Calculated properties

According to r²SCAN+SOC, Al3Th (No. 194) has a ΔEf of -0.4 eV atom⁻¹. Experimentally, Al3Th (P63/mmc) has a formation enthalpy of -26.7 kcal/mol (298 K).
At the DFT (PBEsol) level, Zn substituting for Fe in FeCo2Ni (P4/mmm) (12.5% Zn) shows a lattice constant a of 3.474 Å, a c of 3.519 Å, a mean dopant-site bond length (CN = 12) of 2.489 Å and a relative change in volume per atom of 0.341 %.
According to PET-OMat-S (machine-learned potential), neutral interstitial N in C14 Laves phase Re2Zr (supercell of 36 atoms, under rhenium-rich conditions) has an energy of formation of 0.5 eV.
According to DFT (PBE), the (110) surface of rock-salt lutetium monoselenide (No. 225) (5.9-Å-thick slab) has a computed electronic band gap of 0.0 eV.
According to DFT (PBE), Al4InPb (No. 10) has a D_calc of 5.472 g/cm³, a mean distance to the closest neighbouring atom of 2.915 Å, an average distance from In to its 12 nearest neighbors of 3.179 Å and an average distance from Pb to its 12 nearest neighbors of 3.226 Å.
At the revPBE level, the (0001) surface of rhombohedral indium(III) oxide (14.6-Å-thick slab) shows a computed electronic band gap of 1.4 eV. In experiments on bulk In2O3 (corundum (α), R-3c), the optical gap is 3.7 eV.
At the DFT (PBEsol) level, rock-salt YN (Fm-3m) shows a lattice constant a of 4.856 Å, a D_calc of 5.968 g/cm³, a mean distance to the closest neighbouring atom of 2.428 Å and an average distance from Y to its 6 nearest neighbors of 2.428 Å. In experiments on YN (Fm-3m), a = 4.894 Å (diffraction) and the density is 5.9 g/cm³ (cubic, theoretical density).
According to MACE-MPA-0 (machine-learned potential), Al3IrRh2 (No. 164) has a compression modulus of 220 GPa.
At the DFT (PBEsol) level, Al3SbAs2 (P3m1) shows a computed electronic band gap of 0.5 eV.
According to DFT (PBEsol), a sheet of W4Te3S5 (remark: doubtful) has a WF of 5.0 eV.
At the HSE06 hybrid DFT level, rock-salt silver chloride (No. 225) shows a computed electronic band gap of 2.4 eV. When AgCl (Fm-3m) is measured, the band gap is 3.25 eV (NaCl-type, single crystal, indirect, optical absorption).
At the PBE+D3(BJ) level, a sheet of tetradymite-type Bi2Te2Se (R-3m) (3 layers) shows an E_vac − E_VBM of 5.0 eV.